Measurements on TiO2 (P42/mnm) find a highest zone-centre phonon of 828 cm⁻¹ (300 K, polarised Raman). Calculations on titanium dioxide in I4/mmm with HSE06 (remark: without LO-TO splitting) yield a highest Γ-point phonon frequency of 1028 1/cm.
Calculations on B19 IrMo (biaxial ε∥ = +2%, (001) plane) with r²SCAN (remark: doubtful: differences from other cells or methods may come from unequal k-meshes, smearings or other settings; without LO-TO splitting) yield a highest Γ-point phonon frequency of 219 1/cm.